tetragonal In2GaAlS4 (I-4, No. 82); r2SCAN+rVV10; volume 24.1 Å³/atom
orthorhombic Rh5CuZn6 (Immm, No. 71); r2SCAN; volume 13.2 Å³/atom
monoclinic Hg2TeO4 (C2/c, No. 15); r2SCAN+rVV10; volume 16.5 Å³/atom
tetragonal Ca5Ag2Cd (I4/mcm, No. 140); r2SCAN; volume 30.4 Å³/atom
rhombohedral CsZn2PuBr8 (R-3, No. 148); r2SCAN+rVV10; volume 32.4 Å³/atom
orthorhombic CaMgAgZn2 (Imm2, No. 44); r2SCAN; volume 20.8 Å³/atom
orthorhombic MnTeO4 (Cmmm, No. 65); r2SCAN+U; volume 11.9 Å³/atom
monoclinic HgNO3 (P2_1, No. 4); r2SCAN+rVV10; volume 14.6 Å³/atom [lab value: volume = 15.12 Å³/atom (diffraction)]
monoclinic Sr2Au2Al (C2/c, No. 15); r2SCAN; volume 26.4 Å³/atom
cubic TiTaZn4 (F-43m, No. 216); r2SCAN; volume 14.6 Å³/atom
orthorhombic Cu3TaS4 (Pmn2_1, No. 31); r2SCAN; volume 18.8 Å³/atom
monoclinic Li3Cd2RuO6 (C2/m, No. 12); r2SCAN; volume 10.9 Å³/atom
In3NpBr7 (Cm); r2SCAN+U; volume 36.0 Å³/atom
monoclinic Ti8AuSn2 (C2/m, No. 12); r2SCAN; volume 17.9 Å³/atom
hexagonal BaEu6H2Si3B6O26 (P6mm, No. 183); r2SCAN; volume 10.9 Å³/atom [lab value: volume = 10.87 Å³/atom (293 K, diffraction)]
monoclinic Cs2US2Br4 (C2/m, No. 12); r2SCAN+rVV10; volume 34.0 Å³/atom